Simulation summary

Li2CuIn2 in R-3m | DFT-r2SCAN | magnetic moment per atom 0.00 Bohr magnetons per atom
Mg5O4(OH)2 in R-3m, No. 166 | r2SCAN+rVV10 | G 86 GPa | elastic modulus 205 GPa
Ca2P2S6 in C2/m, No. 12 | DFT-HSE06 | theoretical smallest direct band-gap energy E_g,dir 3.76 eV
BiIn28Ga3O48 in P-1 | DFT-r2SCAN | magnetic moment per atom 0.00 Bohr magnetons per atom
intermetallic Co6Pd5 in P-1, No. 2, spin-restricted | DFT-r2SCAN | theoretical energy band gap 0.00 eV
ordered AgGaSe0.5S1.5 in C2, No. 5 | r2SCAN+rVV10 | theoretical smallest direct band-gap energy E_g,dir 1.39 eV
Na2CN2 in C2/m, No. 12 | DFT-HSE06 | theoretical energy band gap 4.67 eV
CoCr4Sn3(PO4)8 in Cm, No. 8 | r2SCAN+U | volume per atom 11.7 A^3/atom
C5N4 in R3c, No. 161 | r2SCAN+rVV10 | bulk modulus K 11 GPa; vs experiment: bulk modulus = 4.4 GPa (equation of state under compression)
rhodium tungsten oxide Rh2WO6 in P4_2/mnm, No. 136, (110) slab | DFT-r2SCAN | surface energy γ 1.32 J/m²
vanadium gallium nitride V3Ga2N in P4_132, No. 213, (110) slab | DFT-r2SCAN | surface energy γ 1.86 J/m²
lithium niobium oxide LiNb3O8 in P2_1/c, No. 14, arsenic on the oxygen site (As(O)) | the study of a defect (r2SCAN, along one configuration coordinate) | defect luminescence FWHM at 300 K 0.53 eV | Huang-Rhys factor of the defect 8.1
calcium scandium antimonide CaScSb in I4/mmm, No. 139, (001) slab | RPBE | RPBE-calculated hydrogen adsorption energy ΔE_H* 0.04 eV | RPBE adsorption energy of OH -1.33 eV | ΔE_H* − ΔE_OH* from RPBE 1.36 eV
(310) Mg2CdTeSe2 surface in Cmc2_1, No. 36 | r2SCAN+rVV10 | surface energy γ 0.47 J/m²
intermetallic Ta2Pd9Ag in P4/mmm, No. 123 | DFT-r2SCAN | magnetic moment per atom 0.00 Bohr magnetons per atom
niobium vanadium aluminum boride Nb2VAlB8 in P6/mmm, No. 191 | DFT-r2SCAN | magnetic moment per atom 0.00 Bohr magnetons per atom